zircon-type ScAsO4 (I41/amd, no. 141)
functional: PBE0
calculated energy gap: 6.60 eV

PbSn4Se5 (I4/mmm), (110) surface, 9.0 Å film
functional: PBEsol
calculated energy gap: 0.17 eV

monoclinic Mo2 N5 Ti2 Zr1 (C2/m, no. 12)
functional: PBE
calculated energy gap: 0.00 eV

antiperovskite Ca3SnO (Pm-3m)
functional: LDA (VWN)
calculated energy gap: 0.00 eV

CdMgTe2 (P-4m2)
functional: HSE06
calculated energy gap: 2.36 eV

γ-Y2Si2O7(010) (P21/c, no. 14), film thickness 16.2 Å
functional: PBE
calculated energy gap: 4.24 eV

orthorhombic Hf3 O8 Sn1(001) (Immm, no. 71), film thickness 3.4 Å
functional: PBE
calculated energy gap: 0.00 eV

trigonal Mg1 Te3 Zn2(11-20) (P3m1, no. 156), film thickness 8.7 Å
functional: r2SCAN
calculated energy gap: 2.53 eV

galena (PbS), (110)-oriented surface, film thickness 8.3 Å
functional: HSEsol
calculated energy gap: 1.90 eV
experiment: bulk PbS (Fm-3m): band gap 0.41 eV (powder, diffuse reflectance)

orthorhombic tridymite (SiO2) (C2221, no. 20), (110)-oriented surface, film thickness 13.1 Å
functional: PBE0@PBE
calculated energy gap: 4.70 eV
experiment: bulk SiO2 (phase not stated): band gap 9.0 eV (indirect)

hexagonal Nb1 Re1 Si1(10-10) (P-62m, no. 189), film thickness 11.8 Å
functional: PBEsol
calculated energy gap: 0.00 eV
experiment: bulk Nb1 Re1 Si1 (FeTiSi type (oI36), Ima2): band gap 0 eV (a metal, no gap)

half-Heusler ZrCoSb(110), film thickness 4.3 Å
functional: r2SCAN
calculated energy gap: 0.27 eV

monoclinic Be2 S1 Se3 Te2 Zn4 (Cm, no. 8)
functional: PBE
calculated energy gap: 1.06 eV

orthorhombic Al1 In2 N3(010) (Imm2, no. 44), film thickness 5.1 Å
functional: HSE06@PBE
calculated energy gap: 1.23 eV

γ-LiBO2(110), film thickness 7.4 Å
functional: PBEsol+D3
calculated energy gap: 5.75 eV
experiment: bulk LiBO2 (P21/c): optical gap 7.56 eV (vacuum-UV transmission cutoff)

thortveitite-type Cd2V2O7
functional: r2SCAN
calculated energy gap: 2.74 eV

orthorhombic Ga1 In4 Sb5(100) (Imm2, no. 44), film thickness 9.1 Å
functional: WC
calculated energy gap: 0.74 eV
experiment: bulk Ga0.2In0.8Sb (alloy, F-43m): band gap 0.23 eV (polycrystal, 300 K, electrical and optical)

orthorhombic Se1 Ti1(001) (Pnma, no. 62), film thickness 9.3 Å
functional: r2SCAN
calculated energy gap: 0.00 eV

rutile SnO2 (P42/mnm), (100) surface, 9.5 Å film
functional: PBE+D3
calculated energy gap: 1.15 eV
experiment: bulk SnO2 (P42/mnm): band gap 3.6 eV (300 K, optical)

tetragonal FeTe (P4/nmm), sheet, 3 layers
functional: rev-vdW-DF2
calculated energy gap: 0.00 eV

matlockite-type BaFCl (P4/nmm)
functional: GLLB-SC
calculated energy gap: 9.57 eV

monoclinic Al1 Co1 Na2 O4 (C2/m, no. 12)
functional: PBE+U
calculated energy gap: 2.92 eV

monoclinic Nb1 O4 Y1 (P21, no. 4)
functional: HSE03
calculated energy gap: 3.84 eV
experiment: Nb1 O4 Y1 (monoclinic fergusonite, C2/c): band gap 4.56 eV (powder, 300 K, diffuse reflectance)

monoclinic Se4 Sn1 V1 (P2/m, no. 10), 2D sheet, 1 monolayer
functional: PBE+D3(BJ)
calculated energy gap: 0.00 eV